PBEsol run on LiNbO3-type LiTaO₃, +1.6% biaxial strain in the (10-10) plane, other dimensions held finished: calculated direct band gap = 3.678 eV [measured: unstrained LiTaO3 (R3c): smallest direct gap = 4.9 eV (298 K)]
r2SCAN run on tetragonal La₄Pd₃O₈ in I4/mmm finished: ΔHf = -2.53 eV per atom
LDA run on trigonal SiS₂ in P3₂21, at 4.5 GPa (remark: without LO-TO splitting) finished: highest optical phonon frequency at Γ = 559 cm^-1 [measured: SiS2 (bulk chain structure of edge-sharing tetrahedra, Ibam) at ambient pressure: highest zone-centre phonon = 630 cm⁻¹ (Raman)]
RPA@r²SCAN run on SrLiN in I4mm finished: ΔHf = -0.07 eV per atom
HISS run on HfSH2 in R3m finished: calculated bandgap energy = 1.43 eV
PET-OMat-S (machine-learned potential) run on A15 Cr₃Si, -2.4% biaxial strain in the (110) plane finished: strain energy per atom = 21.20 meV/atom, average of the two in-plane principal stresses (tension taken as positive) = -12.85 GPa
SOGGA11 run on monoclinic Nb₂Mo₄IrAl in Pm finished: volume = 15.8 Å^3/atom
r2SCAN run on trigonal SrTa₂O₆ in P3̄1m (remark: without LO-TO splitting) finished: highest optical phonon frequency at Γ = 768 cm^-1
HSE06+BSE run on Ruddlesden-Popper Ba₂ZrO₄ in I4/mmm, +2% uniaxial strain along [100] finished: refractive index at 589 nm including excitonic effects = 2.172
PET-OMat-S (machine-learned potential) run on W2IrPt in Cmmm finished: wavenumber of the lowest-lying optical phonon at the Brillouin zone centre (negative if imaginary) = 71.80 cm^-1
vdW-DF run on trigonal WSi₂C₃ in P3m1 finished: volume = 11.7 Å^3/atom
HISS run on cubic CoN in F4̄3m, at 6 GPa finished: volume = 8.9 Å^3/atom
r2SCAN run on tetragonal Sr₂MgAg in P4mm finished: ΔHf = -0.09 eV per atom
PET-OMAD-S (machine-learned potential) run on cubic VIrGe in F4̄3m finished: volume = 16.1 Å^3/atom
r2SCAN run on hexagonal YbHgSn in P6₃mc, +2% biaxial strain in the (0001) plane finished: wavenumber of the lowest-lying optical phonon at the Brillouin zone centre (negative if imaginary) = 47.89 cm^-1
N12 run on tetragonal Cs₂CaCdSb₂ in P4̄m2 finished: calculated direct band gap = 0.754 eV
r2SCAN run on CaHN in Pnma finished: ε(0) = 26.1
LDA run on Ba2HFI2 in P-4m2 finished: volume = 26.4 Å^3/atom
PBEsol run on tetragonal Ti₂NbSn in P4/mmm finished: ΔHf = -0.34 eV per atom
rVV10 run on As2OS2 in P1 (remark: doubtful) finished: harmonic average of the effective mass of holes over crystal directions = 0.535 m_e
HSE06+D3(BJ) run on trigonal ZrSn₂S₄Se₂ in P3m1, -1.5% uniaxial strain along [11-20] finished: wavenumber of the lowest-lying optical phonon at the Brillouin zone centre (negative if imaginary) = 26.65 cm^-1
LDA run on tetragonal ordered In₀.₂₅Ga₀.₅Al₀.₂₅P in I4̄ finished: ΔHf = -0.42 eV per atom
HSE06 run on BaSrWAlO6 in F-43m finished: ΔHf = -2.70 eV per atom
PBEsol run on rhombohedral SrGeTe₂ in R3̄m finished: calculated direct band gap = 1.567 eV